First-principles data

Formula, Space group, Case, Functional, Remark, Theoretical band gap Eg [eV], experiment
boron nitride, "Fmm2, No. 42", -, GW (G0W0 from PBE), -, 5.0, "BN (phase not stated): band gap = 6.4 eV (300 K, indirect)"
HfPtS4, "P2/m, No. 10", "(100) biaxial strain, ε = +1%", GW (G0W0 from PBE), "doubtful: the step to a band edge, which was taken from another method's bands, may not hold here", 1.3, -
TiSn2S3Se3, "P3m1, No. 156", "(0001) biaxial strain, ε = -2.4%", rev-vdW-DF2, -, 0.0, -
KLiTi4O8, F-43m, -, PBE, -, 0.0, -
rhombohedral barium titanate, -, "(0001) biaxial strain, ε = -1.5%", HSE06, -, 4.0, "unstrained BaTiO3 (perovskite, P4mm): band gap = 3.3 eV (approximate)"
PbF2, Fm-3m, -, PBEsol, -, 4.3, "band gap = 5.84 eV (298 K, reflectance)"
tungsten disulfide, -, 2D form, LAK, -, 0.0, -
Mn2Fe3Pt3, "Pmm2, No. 25", keeping the Mn2Fe3Co3 lattice, PBEsol, -, 0.0, -
SiGe, R-3m, -, HSE06, -, 1.0, "Si0.5Ge0.5 (alloy, amorphous): optical gap = 1.45 eV (film, hydrogenated a-Si,Ge:H, about 50 at.% Ge, glow discharge, Tauc plot)"
FeCoNi2B4, Cm, -, LDA, -, 0.0, -
Mg2CdZn5O8, "Cm, No. 8", "(001) biaxial strain, ε = +1%", HSE06@PBE, -, 2.5, -
D019 Fe3Ge, "P63/mmc, No. 194", -, PBE, -, 0.0, -
Ca2H2ClBr, "P4mm, No. 99", "-3% (001) biaxial strain, out-of-plane dimension fixed", GW (G0W0 from PBE), -, 6.1, -
AuAgSn3, "C2, No. 5", -, r2SCAN+SOC, -, 0.0, -
HfTiSi2C4, "P3m1, No. 156", -, GW (G0W0 from PBE), -, 1.5, -
BaSnHf2O6, "Pmm2, No. 25", -, PBEsol, -, 3.2, -
cubic cadmium selenide, "F-43m, No. 216", -, HSE06, -, 1.2, "band gap = 1.7 eV (sphalerite, 300 K, direct)"
KInSe2, I-42d, -, PBE0+D3(BJ), -, 2.9, "KInSe2 (C2/c): optical gap = 2.71 eV (at an unstated temperature, from a Tauc plot of absorption, on a film)"
Cd3F2Br2Cl2, "Fmmm, No. 69", +1% axial strain in the [001] direction, WC, -, 1.9, -
WMo2ReS8, "Imm2, No. 44", -, r2SCAN+rVV10, -, 0.0, -
GeSiO4, "I-4, No. 82", -, AM05, -, 4.7, -
C15 NbCr2, "Fd-3m, No. 227", "+2% (111) biaxial strain, out-of-plane dimension fixed", r2SCAN, -, 0.0, -
ScInN2, "P4/mmm, No. 123", -, r2SCAN0, -, 2.6, -
Ge3Si, "P-6m2, No. 187", +2% axial strain in the [0001] direction, r2SCAN, -, 0.3, -
TlAlSe2, I4/mcm, +1.5% biaxial strain in the (100) plane, PBE, -, 0.5, -
Ga2Al2SbAs3, "Amm2, No. 38", -0.75% axial strain in the [010] direction, HSE06, -, 1.1, -
delafossite silver indium oxide, "R-3m, No. 166", "(0001) biaxial strain, ε = +1%", HSE06@PBE, -, 1.5, "unstrained AgInO2 (α, delafossite, R-3m): band gap = 1.92 eV"
Ba2LaNbO6, "C2/m, No. 12", "(001) biaxial strain, ε = -2.4%", HSE06@PBE, -, 4.9, -
alpha-strontium disilicide, -, "(111) biaxial strain, ε = -4.5%", r2SCAN, -, 0.0, unstrained SrSi2 (P4132): band gap = 0.04 eV (infrared optical conductivity)
NaKNbSe2, "P3m1, No. 156", -, PBEsol, -, 0.0, -
SnGeSi6, "P-42m, No. 111", under 3 GPa pressure, r2SCAN, -, 0.2, -
BaSr2Zn3O6, "C2, No. 5", -, HSE06, -, 4.0, -